Simulation summary

(101̄0)-oriented rhombohedral Ba1 Gd1 O3 surface in No. 167, 5.3 Å thick layer by DFT (PBEsol) → theoretical bandgap 0.4 eV
monoclinic Al10 Gd1 Lu1 Ni4 in No. 12 by DFT (PBEsol) → volume 16 Å³ per atom
ScVFe4 in F-43m, neutral Fe vacancy, 24-atom cell, from the pure elements by r2SCAN+rVV10 (remark: doubtful) → ΔEf 2.3 eV
triclinic Br1 Cs1 Ge1 I2 in No. 1, neutral I-on-Ge antisite defect (I_Ge), 30 atoms per supercell by DFT (PBEsol) (remark: doubtful) → total spin magnetic moment of the cell 0.163 μB, max. atomic spin moment ms 0.038 μB
Cs2ZrCl6 in Fm-3m, neutral Cs vacancy, 36-atom cell by HSE06 hybrid DFT (remark: doubtful: the k-mesh, or the interpolation on it, may be too coarse) → theoretical largest gap near EF 3.534 eV [expt.: Cs2ZrCl6 (Fm-3m): optical gap 4.77 eV (nanostructure, UV-visible absorption onset)]
monoclinic Al1 Co1 Ir2 Y2 in No. 12 by r2SCAN meta-GGA → theoretical bandgap 0.0 eV
trigonal Ge2 K2 O7 Pb2 in No. 147 by HSE06 hybrid DFT → E_form -1.7 eV per atom
AuCu2In4 in C2/m by r2SCAN meta-GGA → E_form -0.1 eV per atom
Au3 Sn4, (100)-cut slab, ≈8-Å-thick layer, indices in the ordered crystal's lattice basis by DFT (PBEsol) → E_vac − EF 4.4 eV
Ca2Ni3GaGe4 in P-4m2, neutral Ni-on-Ge antisite (site 2 of 3), 30-atom cell by r2SCAN meta-GGA → average outward relaxation of the first-neighbor shell around the defect -0.001 Å, maximum atomic displacement in the host lattice 0.158 Å
(001)-oriented orthorhombic Mg1 S2 Zn1 surface in No. 62, 13.7 Å thick layer by HISS → theoretical bandgap 3.8 eV
(100)-oriented orthorhombic Ge1 Ni4 Si1 surface in No. 31, 5.6 Å thick layer by r2SCAN meta-GGA → DOS within ~0.2 eV of EF 0.630 states/eV per atom
orthorhombic Ga1 Mg1 Sc1 Se4 in No. 16 by DFT (PBEsol) → longitudinal wave velocity of the polycrystalline aggregate 3.374 km/s, vt (polycrystal) 1.507 km/s, ΘD (elastic) 169.2 K
monoclinic Ag2 Pd3 Sn1 in No. 12 by DFT (PBEsol) → DOS within ~0.2 eV of EF 0.310 states/eV per atom
hexagonal Pt1 S2 Sc6 in No. 189 by MS0 → E_form -1.0 eV per atom
tetragonal Cd5 Se1 Te4 in No. 119, Bi incorporated on the Te sublattice (Bi_Te) (site 2 of 2), 1 in every 12 substituted by SOGGA (remark: doubtful: it includes the strain energy of another functional's geometry) → substitutional energy 1.9 eV
rhombohedral Cr3 Fe1 Mo2 in No. 166, Pb incorporated on the Mo sublattice (Pb_Mo), 1 in every 8 substituted by r2SCAN meta-GGA (remark: doubtful: the cells may be in different spin or electronic states, so their differences needn't come from the stated change) → unit-cell parameter a 4.738 Å, c lattice constant 12.08 Å, average bond length at the dopant site (16 nearest neighbors) 2.875 Å, per-atom volume change ΔV/V0 3.646 %
rhombohedral Au1 Cu2 La1 in No. 160 by MACE-MPA-0 (machine-learned potential) → lowest zone-center optical phonon frequency (negative if imaginary) 72.89 1/cm
cubic Ca2Sn in Fm-3m, (311) surface, 11.3 Å film by PBEsol+D3(BJ) (remark: doubtful: it includes the strain energy of another functional's geometry) → specific surface energy 1.2 J m-2
In3GaSe2S2 in Pm, sheet, 1 layer by DFT-LDA (remark: doubtful) → ionisation energy 6.4 eV
In3SbS6 in P21/m, (010) surface, 5.8 Å film by r2SCAN meta-GGA → ionisation energy 5.8 eV
thortveitite-type scandium pyrogermanate, Ti incorporated on the Sc sublattice (Ti_Sc), 1 in every 6 substituted by DFT (PBEsol) → total spin magnetic moment of the cell 0.926 μB, max. atomic spin moment ms 0.441 μB
Hf3ZrO8 in I-42m by r2SCAN meta-GGA → Hill-averaged shear modulus GH 67.11 GPa, Young's modulus E in the Hill approximation 181.2 GPa, formation energy referenced to the P42/nmc phases of HfO₂ and ZrO₂ 0.847 meV/atom, Poisson's ratio (Voigt–Reuss–Hill average) 0.350
tetragonal Al2 Cu1 Li1 Se4 in No. 82, Pb incorporated on the Li sublattice (Pb_Li), 1 in every 8 substituted by r2SCAN meta-GGA → unit-cell parameter a 5.755 Å, c lattice constant 10.97 Å, average bond length at the dopant site (4 nearest neighbors) 2.895 Å, per-atom volume change ΔV/V0 2.058 %